{"formula": "B2 MnNi", "sg": "Pm-3m, no. 221", "measured": "a = 2.98 Å (diffraction)", "xc": "DFT (PBEsol)", "density [g/cm3]": 7.994, "mean nearest-neighbour distance [Å]": 2.484, "lattice constant a [Å]": 2.869, "average distance between Mn and its 12 nearest neighbours [Å]": 2.612}
{"formula": "Co-Cu-Pd compound Co2Cu3Pd3", "sg": "Pmmm, no. 47", "case": "superlattice with 1/1 periodicity", "xc": "DFT (r2SCAN)", "density [g/cm3]": 10.05, "mean nearest-neighbour distance [Å]": 2.567, "lattice constant a [Å]": 3.504, "lattice parameter b [Å]": 3.830, "c-axis lattice parameter [Å]": 7.727, "average distance between Cu and its 12 nearest neighbours [Å]": 2.630}
{"formula": "ordered Hf0.5Ti0.5Ir", "sg": "Pmmm, no. 47", "case": "superlattice with 3/3 periodicity", "xc": "DFT (r2SCAN)", "density [g/cm3]": 15.77, "mean nearest-neighbour distance [Å]": 2.715, "lattice constant a [Å]": 3.583, "lattice parameter b [Å]": 4.247, "c-axis lattice parameter [Å]": 12.68, "average distance between Hf and its 12 nearest neighbours [Å]": 2.891}
{"formula": "palladium selenide Pd3Se", "sg": "Cmcm, no. 63", "xc": "DFT (r2SCAN)", "density [g/cm3]": 9.923, "mean nearest-neighbour distance [Å]": 2.437, "lattice constant a [Å]": 7.686, "lattice parameter b [Å]": 5.583, "c-axis lattice parameter [Å]": 6.212, "average distance between Se and its 6 nearest neighbours [Å]": 2.450}
{"formula": "BeCa2H2MgSb2", "sg": "P3m1, no. 156", "case": "superlattice with 1/1 periodicity", "xc": "hybrid DFT (HSE06)", "density [g/cm3]": 3.756, "mean nearest-neighbour distance [Å]": 2.115, "lattice constant a [Å]": 4.327, "c-axis lattice parameter [Å]": 9.788, "average distance from Be to the nearest atom [Å]": 1.439, "average distance from Mg to the nearest atom [Å]": 1.879}
{"formula": "strontium lithium phosphide SrLiP", "sg": "P-6m2, no. 187", "xc": "DFT (r2SCAN)", "density [g/cm3]": 3.088, "mean nearest-neighbour distance [Å]": 2.735, "lattice constant a [Å]": 4.283, "c-axis lattice parameter [Å]": 4.249, "average distance between Li and its 3 nearest neighbours [Å]": 2.473}
{"formula": "Hf2Au2InGa", "sg": "R3m", "case": "2 + 2 superlattice", "xc": "DFT (r2SCAN)", "density [g/cm3]": 12.31, "mean nearest-neighbour distance [Å]": 2.708, "lattice constant a [Å]": 4.468, "c-axis lattice parameter [Å]": 43.80, "average distance between In and its 4 nearest neighbours [Å]": 2.762, "average distance between Ga and its 4 nearest neighbours [Å]": 2.712}
{"formula": "Y2Pt2NiPdIn2", "sg": "P3m1", "case": "2 + 2 superlattice", "xc": "DFT (r2SCAN)", "density [g/cm3]": 10.19, "mean nearest-neighbour distance [Å]": 2.777, "lattice constant a [Å]": 4.526, "c-axis lattice parameter [Å]": 17.68, "average distance between Pd and its 11 nearest neighbours [Å]": 2.949, "average distance between Ni and its 11 nearest neighbours [Å]": 2.887}
{"formula": "Ag2AsBaSb", "sg": "P4/mmm, no. 123", "case": "superlattice with 2/2 periodicity", "xc": "DFT (r2SCAN)", "density [g/cm3]": 7.102, "mean nearest-neighbour distance [Å]": 2.889, "lattice constant a [Å]": 4.651, "c-axis lattice parameter [Å]": 11.88, "average distance between Sb and its 5 nearest neighbours [Å]": 2.894, "average distance between As and its 5 nearest neighbours [Å]": 2.715}
{"formula": "zirconium tantalum carbide ZrTaC2", "sg": "R-3m, no. 166", "case": "superlattice with 1/1 periodicity", "xc": "DFT (r2SCAN)", "density [g/cm3]": 10.26, "mean nearest-neighbour distance [Å]": 2.267, "lattice constant a [Å]": 3.231, "c-axis lattice parameter [Å]": 15.91, "average distance between Ta and its 6 nearest neighbours [Å]": 2.245, "average distance between Zr and its 6 nearest neighbours [Å]": 2.334}
{"formula": "Ta-W-Au compound Ta3W3Au2", "sg": "R32, no. 155", "case": "superlattice with 1/1 periodicity", "xc": "DFT (r2SCAN)", "density [g/cm3]": 18.34, "mean nearest-neighbour distance [Å]": 2.632, "lattice constant a [Å]": 7.252, "c-axis lattice parameter [Å]": 8.873, "average distance between Ta and its 14 nearest neighbours [Å]": 2.986, "average distance between W and its 14 nearest neighbours [Å]": 2.974}
{"formula": "tantalum aluminum silicide Ta4Al3Si3", "sg": "P2/m, no. 10", "case": "superlattice with 1/1 periodicity", "xc": "DFT (r2SCAN)", "density [g/cm3]": 9.500, "mean nearest-neighbour distance [Å]": 2.645, "lattice constant a [Å]": 6.209, "lattice parameter b [Å]": 3.684, "c-axis lattice parameter [Å]": 6.794, "β (conventional cell) [deg]": 90.15}
{"formula": "ordered Hf2CTe0.5Se0.5", "sg": "R3m, no. 160", "case": "superlattice with 2/2 periodicity", "xc": "DFT (r2SCAN)", "density [g/cm3]": 11.77, "mean nearest-neighbour distance [Å]": 2.441, "lattice constant a [Å]": 3.459, "c-axis lattice parameter [Å]": 77.18, "average distance between Se and its 6 nearest neighbours [Å]": 2.775, "average distance between Te and its 6 nearest neighbours [Å]": 2.930}
{"formula": "MgCu2SnSe2S2", "sg": "P222", "case": "2 + 2 superlattice", "xc": "DFT (r2SCAN)", "density [g/cm3]": 4.603, "mean nearest-neighbour distance [Å]": 2.380, "lattice constant a [Å]": 5.561, "lattice parameter b [Å]": 5.646, "c-axis lattice parameter [Å]": 11.31, "average distance between S and its 4 nearest neighbours [Å]": 2.381}
{"formula": "ordered Ga2Se2Te0.5S0.5", "sg": "Pmm2, no. 25", "case": "superlattice with 2/2 periodicity", "xc": "DFT (r2SCAN)", "density [g/cm3]": 4.423, "mean nearest-neighbour distance [Å]": 2.383, "lattice constant a [Å]": 7.161, "lattice parameter b [Å]": 7.165, "c-axis lattice parameter [Å]": 11.04, "average distance between Te and its 2 nearest neighbours [Å]": 2.552}
{"formula": "Mo2AsP", "sg": "Pmm2", "case": "2 + 2 superlattice", "xc": "DFT (r2SCAN)", "density [g/cm3]": 8.078, "mean nearest-neighbour distance [Å]": 2.487, "lattice constant a [Å]": 3.247, "lattice parameter b [Å]": 3.291, "c-axis lattice parameter [Å]": 11.46, "average distance between P and its 6 nearest neighbours [Å]": 2.472}
{"formula": "ordered Zr0.5Ti0.5O2", "sg": "Pmma, no. 51", "case": "superlattice with 2/2 periodicity", "measured": "Zr0.5Ti0.5O2 (orthorhombic, Pbcn): density = 5.15 g/cm³ (theoretical density from unit cell)", "xc": "hybrid DFT (HSE06)", "density [g/cm3]": 4.399, "mean nearest-neighbour distance [Å]": 1.978, "lattice constant a [Å]": 3.891, "lattice parameter b [Å]": 3.873, "c-axis lattice parameter [Å]": 10.17, "average distance between Ti and its 6 nearest neighbours [Å]": 1.968}
{"formula": "ordered TaTeSe1.5S1.5", "sg": "C2, no. 5", "case": "superlattice with 2/2 periodicity", "xc": "DFT (PBEsol)", "density [g/cm3]": 6.973, "mean nearest-neighbour distance [Å]": 2.545, "lattice constant a [Å]": 8.337, "lattice parameter b [Å]": 8.527, "c-axis lattice parameter [Å]": 12.73, "β (conventional cell) [deg]": 90.02}
{"formula": "ordered Y3Ru2Zn0.5Cd0.5", "sg": "P4/mmm, no. 123", "case": "superlattice with 2/2 periodicity", "xc": "DFT (r2SCAN)", "density [g/cm3]": 7.283, "mean nearest-neighbour distance [Å]": 2.966, "lattice constant a [Å]": 3.432, "c-axis lattice parameter [Å]": 43.19}
{"formula": "Cu-Ir-Al compound CuIrAl10", "sg": "Pmmm, no. 47", "case": "superlattice with 1/1 periodicity", "xc": "DFT (r2SCAN)", "density [g/cm3]": 4.820, "mean nearest-neighbour distance [Å]": 2.688, "lattice constant a [Å]": 2.843, "lattice parameter b [Å]": 5.582, "c-axis lattice parameter [Å]": 11.41, "average distance between Ir and its 12 nearest neighbours [Å]": 2.667}
{"formula": "CoNi3S2Se2", "sg": "Cmm2, no. 35", "case": "superlattice with 1/1 periodicity", "xc": "DFT (PBEsol)", "density [g/cm3]": 5.674, "mean nearest-neighbour distance [Å]": 2.194, "lattice constant a [Å]": 7.131, "lattice parameter b [Å]": 7.346, "c-axis lattice parameter [Å]": 5.107, "average distance between Se and its 4 nearest neighbours [Å]": 2.312}
{"formula": "niobium tungsten carbide NbWC2", "sg": "Pmc2_1, no. 26", "case": "superlattice with 4/4 periodicity", "xc": "DFT (r2SCAN)", "density [g/cm3]": 11.35, "mean nearest-neighbour distance [Å]": 2.215, "lattice constant a [Å]": 2.851, "lattice parameter b [Å]": 11.96, "c-axis lattice parameter [Å]": 5.163, "average distance between W and its 6 nearest neighbours [Å]": 2.213}
{"formula": "palladium nickel platinum silicide Pd2NiPtSi2", "sg": "P-4m2, no. 115", "case": "superlattice with 1/1 periodicity", "xc": "DFT (r2SCAN)", "density [g/cm3]": 10.51, "mean nearest-neighbour distance [Å]": 2.348, "lattice constant a [Å]": 3.657, "c-axis lattice parameter [Å]": 6.179, "average distance between Ni and its 8 nearest neighbours [Å]": 2.488, "average distance between Pt and its 8 nearest neighbours [Å]": 2.488}
{"formula": "Os-Ga compound Os4Ga", "sg": "I4/m, no. 87", "xc": "DFT (r2SCAN)", "density [g/cm3]": 19.51, "mean nearest-neighbour distance [Å]": 2.674, "lattice constant a [Å]": 6.073, "c-axis lattice parameter [Å]": 3.834, "average distance between Ga and its 12 nearest neighbours [Å]": 2.723}